First-principles data

Compound; Symmetry; Case; Functional; Remark; Work function [eV]; lab value
GaTe; -; substitutional Si on the Ga site (Si_Ga) (site 2 of 3) in a sheet, 5.56% Si doping; DFT (LDA); -; 3.69; -
Fe3NiB2; Fmm2; (110) surface, 3.6 Å film; DFT-PBEsol; -; 4.49; -
B2 LaMg; -; (110) slab, 11.2 Å slab; DFT-r2SCAN; -; 3.14; -
PdTe2; P-3m1; (10-10) surface, 10.6 Å film; DFT-PBE; -; 4.84; -
MoTe₂; -; substitutional As on the Te site (As_Te) in a sheet, 12.5% As doping; DFT-PBE; doubtful; 5.03; -
NaO₂; -; slab cut parallel to the (010) plane, thickness ≈ 8 Å, S substituted for the outermost O; DFT-r2SCAN; -; 5.05; -
Rb₂SbCl₆; -; slab cut parallel to the (111) plane, thickness ≈ 12 Å, Cs substituted for the outermost Rb; DFT-PBEsol; -; 5.06; -
Mo₂WTa; Fm3̄m; (110) slab, 6.8 Å slab; PW91; -; 4.91; -
PdAu; -; (11-20) film, about 7 Å thick ({110} on the underlying cubic axes); DFT-PBEsol; -; 5.00; -
TaZrHfSe₆; -; free-standing 2D crystal; PW91; -; 5.00; -
B27 FeB; -; (001) slab, 5.9 Å slab; DFT-PBEsol; -; 4.81; FeB (Pnma): work function 3.6 eV
CdI2-type FeBr2; P-3m1; sheet, 3 layers; r2SCAN+rVV10; -; 5.24; -
Ni₃Pt; C2/m; (100) slab, 12.7 Å slab; DFT-r2SCAN; -; 4.96; -
MoS2; -; Nb substituting for Mo in a sheet, 1 in 12; DFT-PBE; -; 5.89; -
graphite (C); P6₃/mmc; free-standing 2D crystal, 5-layer stack; r2SCAN+rVV10; -; 4.31; C (monolayer graphene, P63/mmc): work function 4.62 eV (monolayer, photoemission low kinetic energy cutoff)
TiSSe; P3m1; sheet, 1 layer; vdW-DF2; doubtful; 5.61; -
alpha-Ti; P63/mmc; (0001) surface, 4.6 Å film; DFT-PBE; -; 4.23; work function 4.45 eV (hcp, (0001) face)
TaN; -; slab cut parallel to the (101̄0) plane, thickness ≈ 8 Å, W substituted for the outermost Ta; DFT-PBE; -; 4.49; -
hexagonal MgB₂; -; (112̄0) slab, 7.7 Å slab; PBE+D3(BJ); -; 4.47; -
W₂GeSi₃; Amm2; (010) slab, 6.9 Å slab; PW91; -; 4.50; -
SnPbO₂; P4mm; free-standing 2D crystal, 4-layer stack; DFT-r2SCAN; doubtful; 5.62; -
CuAg; P4/nmm; (001) slab, 7.2 Å slab; DFT-PBEsol; -; 4.40; -
InTe; -; slab cut parallel to the (110) plane, thickness ≈ 13 Å, Ga substituted for the outermost In; DFT (LDA); -; 4.74; -
PtNi; R3̄m; (112̄0) slab, 8.0 Å slab; DFT-PBEsol; -; 4.75; -
Co3NiCu2; C2/m; (100) surface, 4.1 Å film; DFT-PBE; -; 4.91; -
sudburyite (PdSb); P6₃/mmc; (112̄0) slab, 8.1 Å slab; DFT-PBE; -; 4.67; -
CdPtY; I4mm; (110) slab, 12.9 Å slab; DFT-PBEsol; -; 3.87; -
ReGe₂; C2/m; (100) slab, 12.0 Å slab; r2SCAN+D3(BJ); -; 4.72; -
CuGaOS; P3m1; (11-20) surface, 5.2 Å film; DFT-PBEsol; doubtful; 5.02; -
WGeSi; -; slab cut parallel to the (100) plane, thickness ≈ 8 Å, Sn substituted for the outermost Ge; DFT-PBEsol; -; 4.64; -
GeSb₂Se₄; R3m; free-standing 2D crystal, 2-layer stack; DFT (LDA); doubtful; 5.91; -
2H-Ag; -; (0001) slab, 4.7 Å slab; WC; doubtful: the k-mesh, or the interpolation on it, may be too coarse; 4.78; Ag (phase not stated): work function 4.6 eV (polycrystal, Richardson value with fitted prefactor, thermionic emission)